Computed values

With HSE06, we obtain for CaAg2F8 (I422) a calculated band gap of 3.41 eV.

Calculations on CuPtTeO6 (C2/c) with HSE06 yield a calculated band gap of 2.54 eV.

With r2SCAN, we obtain for CaCuP (I41md) a calculated band gap of 0.00 eV. Measurements on CaCuP (hexagonal, planar Cu-P sheets, P63/mmc) find a band gap of 0.9 eV (film, optical transmission and reflection).

Calculations on Mg2ZrAu3 (P4/mmm) with r2SCAN yield a calculated band gap of 0.00 eV.

Calculations on BaAu2SiTe4 (I-42m) with HSE06 yield a calculated band gap of 0.00 eV.

Calculations on TaAlGe (Fdd2) with r2SCAN yield a calculated band gap of 0.00 eV.

With r2SCAN, we obtain for Nb3Ru3Ir2 (Pmmm) a calculated band gap of 0.00 eV.

Calculations on Tl2PbUSe4 (P2/m) with r2SCAN+rVV10 yield a calculated band gap of 0.52 eV.

With HSE06, we obtain for YAg2Cl5 (C2/c) a calculated band gap of 4.21 eV.

Calculations on Na3U3SnS8 (R-3m) with HSE06 yield a calculated band gap of 0.70 eV.

With HSE06, we obtain for double perovskite NaLaFeWO6 a calculated band gap of 2.40 eV.

Calculations on C24H20N2O10Pb2 (P-1) with HSE06 yield a calculated band gap of 4.58 eV.